DFT results

| Formula | Symmetry | System | Theory | Remark | Result | experimental value |
|---|---|---|---|---|---|---|
| Si3GeO8 | P3m1 | - | PBEsol | - | mean atomic volume 18.3 Å³ per atom | - |
| In6P3As2Sb | P1 | neutral As interstitial, 24-atom cell, chemical potentials of the pure elements | PET-OMat-S (machine-learned potential) | - | defect formation energy 2.43 eV | - |
| L12 Fe3Ga(111) surface | - | d_slab = 6.3 Å | PBE | - | mean density of states in a window of roughly ±0.2 eV centred on EF 1.069 states/eV per atom; largest single-site spin moment (m_max) 2.601 Bohr magnetons | - |
| PtCuAl3 | P-3m1 | Zn incorporated on the Al sublattice (next to 6 Al, 1 Cu and 4 Pt), 1/18 substitution | optB86b-vdW | - | mean density of states in a window of roughly ±0.4 eV centred on EF 0.182 states/eV per atom | - |
| WVO4 | Cmmm | - | PBEsol | not the ground state | mean density of states in a window of roughly ±0.4 eV centred on EF 0.528 states/eV per atom; degree of spin polarisation around EF 22.89 %; largest single-site spin moment (m_max) 1.038 Bohr magnetons | - |
| NaCl | - | - | PBEsol | - | ν_VRH 0.257; longitudinal wave velocity of the polycrystalline aggregate 4.641 km/s; polycrystalline shear wave velocity 2.654 km/s; θD from elastic constants 313.9 K | Poisson's ratio 0.253 (295 K, Voigt-Reuss-Hill average of measured elastic constants), longitudinal speed of sound 4.51 km/s (halite), transverse speed of sound 2.71 km/s (rock salt), Debye temperature 320 K (from elastic constants) |
| hcp K(0001) surface | - | d_slab = 11.7 Å | PBE+D3(BJ) | - | mean density of states in a window of roughly ±0.2 eV centred on EF 0.806 states/eV per atom | - |
| SiGe | Cm | neutral Si vacancy (site 2 of 6), 36-atom cell, Ge-rich | PBEsol | doubtful: it includes the strain energy of another functional's geometry | defect formation energy 2.95 eV | - |
| LaMn2Si2(101) surface | I4/mmm | d_slab = 7.4 Å | PBE | - | work function 4.16 eV | - |
| BaFe2S4 | I4/m | (100) surface, 10.9 Å film | RPBE | doubtful | mean density of states in a window of roughly ±0.2 eV centred on EF 0.872 states/eV per atom | - |
| NiAg | Pm-3m | - | PBE | doubtful | mean density of states in a window of roughly ±0.2 eV centred on EF 1.212 states/eV per atom; degree of spin polarisation around EF -62.40 % | - |
| Ruddlesden-Popper Ba2SnO4(001) surface | - | d_slab = 19.9 Å | revPBE | - | theoretical band gap 2.47 eV | - |
| LaBiOSe2(100) surface | P4/nmm | d_slab = 8.2 Å | PBEsol | - | average nearest-neighbor distance 2.511 Å; separation of the film's two opposite outermost atomic planes 6.598 Å; shortest interatomic contact 2.255 Å | - |
| HfSSe | P3m1 | two-dimensional crystal, layer count 3 | PBE | doubtful | CBM depth below vacuum 5.36 eV | - |
| GaP | - | - | r2SCAN | - | bulk modulus K 91 GPa | bulk modulus 88 GPa (293 K) |
| CdCl2-type CoCl2 | - | two-dimensional crystal, layer count 4 | PBEsol0 | - | magnetization M 1.00 Bohr magnetons per atom | - |
| CoAsP | P21 | (100) surface, 15.6 Å film | PBEsol | - | work function 5.05 eV | - |
| ScAlN2(11-20) surface | R3m | d_slab = 9.8 Å | BLYP | - | CBM depth below vacuum 2.06 eV | - |
| YSc2AlN4 | C2/m | - | MACE-MPA-0 (machine-learned potential) | - | mean atomic volume 11.6 Å³ per atom | - |
| SrHfNi2Sb2 | R3m | neutral missing Sr atom, cell size N_atoms = 24 | PBEsol | - | average outward movement of the atoms coordinating the defect site -0.034 Å; greatest distance moved by any host atom 0.070 Å | - |
| YB2C2 | P4/mbm | neutral C vacancy, 40-atom cell, from the pure elements | rev-vdW-DF2 | doubtful: it includes the strain energy of another functional's geometry | defect formation energy 3.44 eV | - |
| Zr2Sc4VTe2 | Amm2 | - | PET-MAD-S 1.6 (machine-learned potential) | - | polycrystalline shear wave velocity 2.607 km/s; θD from elastic constants 306.5 K | - |
| PbSiC2 | P3m1 | neutral Si on the C site (site 6 of 6), 36-atom cell, chemical potentials of the pure elements | PBEsol | - | defect formation energy 0.96 eV | - |
| TaNbW2O8 | Cmm2 | - | PBEsol | - | lowest optical-branch frequency at the BZ center (negative for an imaginary mode) 112.3 cm-1 | - |